First-principles data

compound, symmetry, functional, remark, result, measured
BeWN2, "Pnnm, #58", HSE06, -, theoretical direct band gap 2.42 eV; theoretical fundamental gap including spin–orbit effects 1.83 eV, -
AuIn15O24, "C2, #5", HSE06, -, theoretical direct band gap 2.24 eV; theoretical fundamental gap including spin–orbit effects 2.15 eV; ρ_calc 7.30 g cm⁻³; signed distance to the hull of all other phases (positive above) 20 meV/atom, -
Au2GaAlO4, P-3m1, HSE06, -, theoretical direct band gap 2.66 eV; theoretical fundamental gap including spin–orbit effects 1.29 eV, -
B2SeS, P2/m, HSE06+D3, -, theoretical direct band gap 2.80 eV; theoretical fundamental gap including spin–orbit effects 2.46 eV; ρ_calc 3.85 g cm⁻³; signed distance to the hull of all other phases (positive above) 18 meV/atom, -
CaPb2O2Br2, Pnma, HSE06, -, theoretical direct band gap 3.47 eV, -
BaGeO3, "P212121, #19", HSE06, -, theoretical direct band gap 5.55 eV, -
BaBeSi2S6, "I4/mcm, #140", HSE06, -, theoretical direct band gap 4.31 eV, -
Ca3Sc4O9, "Amm2, #38", HSE06, -, theoretical direct band gap 4.66 eV, -
CuBe4BTe6, "C222, #21", HSE06, -, theoretical direct band gap 2.02 eV, -
Ho2Zn(SO4)2(TeO3)2, P-1, HSE06, 4f levels left out, theoretical direct band gap 5.99 eV; theoretical fundamental gap including spin–orbit effects 5.81 eV, -
Rb3NaSrCl6, "R-3c, #167", HSE06, -, theoretical direct band gap 6.48 eV, -
zircon-type LuVO4, -, HSE06, -, theoretical direct band gap 4.48 eV, band gap 3.87 eV (luminescence excitation spectra)